Within r2SCAN, SrGa5Si in P4/mmm is found to have a ρ of 4.87 g/cm³, a decomposition energy ΔE$_{d}$ (compound minus competing phases) of 364 meV atom⁻¹, a crystal binding energy relative to isolated atoms of 2.93 eV/atom and a N(E$_{F}$) of 0.29 per eV per atom. TaCsO$_{3}$ in P4mm was studied in r2SCAN (remark: without LO-TO splitting), where its highest-frequency Γ mode without LO–TO splitting equals 862 cm^-1. Li13Cr3Mn2Si10HF10 in P4mm was studied in r2SCAN, harmonic, where its largest vibrational wavenumber at the Brillouin-zone centre (r2SCAN, LO shift omitted) equals 1127 cm^-1, its largest imaginary phonon frequency (r2SCAN, given as negative, 0 if none) equals -294 cm^-1, its lowest Γ-point optical phonon frequency (r2SCAN, negative if imaginary) equals 34 cm^-1, its ω$_{max}$ (r2SCAN) equals 1127 cm^-1 and its minimum r2SCAN phonon frequency at cell-doubling zone-boundary points (negative if imaginary) equals -294 cm^-1. In$_{3}$Ag$_{2}$AsS$_{4}$ in Cmc2$_{1}$ was studied in r2SCAN, where its V/N equals 25.4 Å3/atom. Within r2SCANh, V$_{2}$NiO$_{6}$ in P2$_{1}$/c is found to have a total magnetic moment per atom of 0.00 μB per atom. Measurements on AlN (P63mc) find a mean speed of sound of 7.092 km/s (single crystal, average of measured single-crystal elastic constants). Within r2SCAN, 3C-AlN is found to have a Debye sound velocity of 6.92 km s⁻¹, a max. P-wave velocity V$_{P}$ over all directions of 12.03 km s⁻¹, a minimum sound velocity over all directions of 4.73 km s⁻¹, a longitudinal acoustic impedance of the polycrystalline aggregate of 35.5 MRayl and a κ$_{min}$ (Cahill, 300 K) of 1.66 W/m-K. YCaB$_{3}$O$_{7}$ in Cmm2 (temperature: 300) was studied in r2SCAN, where its c-axis lattice thermal conductivity at 300 K from the Boltzmann transport equation with r2SCAN equals 12.79 W/m-K. Within r2SCAN, AlTaMn$_{2}$ in Fm$\bar{3}$m is found to have a ρ of 9.06 g/cm³ and a N(E$_{F}$) of 0.56 per eV per atom. InAuZn$_{2}$Te$_{4}$ in Pmn2$_{1}$ was studied in HSE06, where its calculated band-gap energy equals 1.05 eV. CoMg(111) surface in Fd$\bar{3}$m was studied in r2SCAN, where its surface energy equals 1.15 J/m2. Within r2SCAN, Ti3Cu5ZnIn in R3m is found to have a shear elastic modulus of 52 GPa and an elastic modulus of 139 GPa. Rb$_{4}$O in P2/c was studied in phonons alone in r2SCAN, at 300 K (remark: relaxed again to a volume 9% larger than its try's), where its electronic mean free path ℓ at T = 300 K from r²SCAN, with any spin–orbit coupling correction included equals 27.0 nm and its r2SCAN electron-phonon resistivity at 300 K, SOC-corrected where applicable equals 18.96 μΩ-cm. IrYH$_{6}$ in P3$_{2}$21 was studied in r2SCAN, where its bulk modulus K equals 69 GPa. NdAsSe in Amm2 (gap: HSE06, wavelength: 589, thickness: 500) was studied in r2SCAN+rVV10 with independent particles and HSE06's gap, where absorption reaches 1 per μm (remark: 0.64 eV above the gap), where its photon energy at α = 1 × 10⁴ cm⁻¹ equals 1.14 eV. Within r2SCAN, NiHf$_{3}$O(130) surface in Cmcm (spin-paired calculation) is found to have an E$_{vac}$ − E$_{F}$ of 3.82 eV. TiGa$_{2}$Co$_{2}$O$_{8}$ in C2/m was studied in r2SCAN+U, where its bulk modulus K equals 179 GPa. In experiments on SiC (phase not stated), the Young's modulus is 440 GPa (ceramic, highly dense). In experiments on SiC (α, P63mc), the shear modulus is 178 GPa (ceramic, 298 K, sintered). Within r2SCAN, SiC in P$\bar{3}$m1 is found to have a shear elastic modulus of 192 GPa and an elastic modulus of 448 GPa. Within HSE06, RuSc$_{2}$Ge in F$\bar{4}$3m (temperature: 300) is found to have a c-axis κ$_{l}$ at T = 300 K obtained by solving the BTE at the HSE06 level of 1.75 W/m-K and an increase in lattice thermal conductivity on isotopic purification at 300 K (HSE06) of 0.4 %. Within r2SCAN, Ir$_{2}$Os$_{2}$LaSrSi$_{4}$ in P4mm is found to have a total magnetic moment per atom of 0.00 μB per atom. Within r2SCAN, BaAl3 in P63/mmc is found to have an enthalpy of formation of -0.20 eV/atom. AlB2-type BaGa2 in P6/mmm was studied in r2SCAN, where its shear elastic modulus equals 29 GPa and its elastic modulus equals 69 GPa. Pt2SnS6 in P-31m was studied in r2SCAN+rVV10, where its calculated band-gap energy equals 1.47 eV. Within G0W0 from r2SCAN, Th$_{2}$Te$_{3}$ in Pnma (start: r²SCAN) is found to have a G0W0 electron lifetime at 2 eV of 2.6 fs, a G0W0 electron inelastic scattering length at 2 eV of 0.1 nm, a quasihole lifetime at 2 eV from one-shot GW of 12.8 fs, a G0W0 hole inelastic mean free path at 2 eV of 2.5 nm and a G0W0 electron inelastic scattering length at 5 eV of 0.4 nm. Within r2SCAN+rVV10, BiLaO$_{4}$ in C2/c is found to have a shear elastic modulus of 62 GPa and an elastic modulus of 160 GPa. Within r2SCAN, CuKO$_{2}$ in Pmmm (temperature: 300) is found to have a c-axis lattice thermal conductivity at 300 K from the Boltzmann transport equation with r2SCAN of 31.94 W/m-K. Within r2SCAN, ScCuBaTeS$_{2}$ in Cmcm is found to have an enthalpy of formation of -1.64 eV/atom. Ti$_{3}$Al$_{4}$O$_{12}$ in C2/m (temperature: 300) was studied in r2SCAN, where its c-axis lattice thermal conductivity at 300 K from the Boltzmann transport equation with r2SCAN equals 4.53 W/m-K. ScTiRuRh in P4mm was studied in r2SCAN, where its ρ equals 7.96 g/cm³, its crystal binding energy relative to isolated atoms equals 5.98 eV/atom and its N(E$_{F}$) equals 0.25 per eV per atom. Ba2Ta5Nb10O32 in R3 (gap: own, wavelength: 248, period: 100, width: 30, height: 150) was studied in Meep, on r2SCAN, where its 248 nm extinction ratio as a wire-grid polarizer equals 41.6 dB and its transmission of the wire grid at 248 nm equals 39 %. Sc2Ir5InB2 in P4/mbm was studied in r2SCAN, where its ρ equals 14.04 g/cm³, its decomposition energy ΔE$_{d}$ (compound minus competing phases) equals -27 meV atom⁻¹, its crystal binding energy relative to isolated atoms equals 6.66 eV/atom and its N(E$_{F}$) equals 0.14 per eV per atom. Within r2SCAN+U, Ca10V6O25 in P-6 is found to have an enthalpy of formation of -3.03 eV/atom. AlGaCuNb in Pmmm was studied in r2SCAN, where its enthalpy of formation equals -0.36 eV/atom.